{"compound": "CuInW₂O₈", "space_group": "No. 15", "system": "+1.2% (100) biaxial strain", "method": "PBEsol", "hole effective mass mh* harmonically averaged over directions [m₀]": 1.612, "strain energy per atom [meV per atom]": 1.952, "average in-plane stress (tensile positive) [GPa]": 2.515}
{"compound": "2H-PbI2", "space_group": "P-3m1", "method": "LDA", "V/N [Å3/atom]": 39.0, "lab value": "volume = 41.79 Å³/atom (diffraction)"}
{"compound": "YLi₂B₂C", "space_group": "No. 139", "system": "fixed YNi₂B₂C cell", "method": "PBE", "mean nearest-neighbour (NN) spacing [Å]": 1.832, "mean bond length between the Li site and its 4 nearest neighbours [Å]": 2.141}
{"compound": "Li₂CrSe₂", "space_group": "No. 115", "method": "SevenNet-0 (machine-learned potential)", "remark": "without LO-TO splitting", "maximum zone-center phonon frequency (no LO-TO splitting) [cm-1]": 297}
{"compound": "Mg₂CdFeO₄", "space_group": "No. 123", "method": "revTPSS", "calculated band gap [eV]": 0.00}
{"compound": "Ge₂SSe", "system": "two-dimensional (2D) nanosheet", "method": "LAK", "remark": "doubtful: it includes the strain energy of another functional's geometry", "ΔEf [eV per atom]": -0.06}
{"compound": "Sc₂Ni₂Sn", "space_group": "No. 127", "method": "PBE", "calculated band gap [eV]": 0.00}
{"compound": "IrCu", "space_group": "No. 166", "method": "r2SCAN+D3(BJ)", "electronic density of states near the Fermi level (within about 0.2 eV) [states/eV per atom]": 1.058, "mean magnitude of the group velocity on the Fermi surface [10⁵ m/s]": 4.026, "energy relative to the C2/m phase [meV per atom]": -370.2}
{"compound": "MgSnO₂", "space_group": "No. 99", "method": "r2SCAN", "calculated band gap [eV]": 1.75}
{"compound": "In₂AlBN₄", "space_group": "No. 8", "method": "PET-OMAD-S (machine-learned potential)", "ΔEf [eV per atom]": -0.33}
{"compound": "TiV3O6", "space_group": "R3", "method": "PBEsol", "V/N [Å3/atom]": 9.7}
{"compound": "NbZrSi2O8", "space_group": "I-4m2", "method": "MACE-MPA-0 (machine-learned potential)", "bulk modulus B [GPa]": 197}
{"compound": "SnAl₂", "space_group": "No. 71", "method": "PET-MAD-S 1.6 (machine-learned potential)", "modulus of rigidity (Hill average) [GPa]": 11.85, "polycrystalline Young's modulus (Hill) [GPa]": 33.47, "ν_VRH": 0.412, "polycrystalline longitudinal sound velocity [km s⁻¹]": 4.038, "polycrystalline shear wave velocity [km s⁻¹]": 1.565, "elastic-constant Debye temperature TD [K]": 195.4}
{"compound": "Cu3Fe3SSe5", "space_group": "P3m1", "system": "+3% biaxial strain in the (0001) plane", "method": "rev-vdW-DF2", "unit-cell edge length a [Å]": 3.941, "c-axis length [Å]": 17.69, "ρ_calc [g/cc]": 5.481, "mean nearest-neighbour (NN) spacing [Å]": 2.358, "shortest Se–neighbor distance in the first coordination shell [Å]": 2.366, "longest Se–neighbour distance in the first coordination sphere [Å]": 2.544}
{"compound": "wurtzite aluminum nitride", "space_group": "No. 186", "method": "r2SCAN", "bulk modulus B [GPa]": 212, "lab value": "bulk modulus = 209.5 GPa (wurtzite, derived from measured elastic constants)"}
{"compound": "HfZrS₄", "space_group": "No. 11", "method": "PBEsol", "mean bond length between the Zr site and its 7 nearest neighbours [Å]": 2.611}